DFT results

At the DFT-r2SCAN level, a (10-10) slab of WCo$_{5}$ (P-62m, #189) (15.1 Å film) shows a magnetic moment of 1.1 μB per atom.
When BaLa2ZnO5 (I4/mcm) is measured, the optical gap is 4.7 eV (roughly, from a Tauc plot for an indirect gap, at an unstated temperature, by diffuse reflectance, on a powder). At the DFT-HSE06 level, Ca on the Ba site (CaBa) in BaLa$_{2}$ZnO$_{5}$ (I4/mcm, #140) (1 in 4) shows a calculated largest energy gap near the Fermi level of 4.787 eV and a calculated E$_{LUMO}$ − E$_{HOMO}$ of 4.787 eV.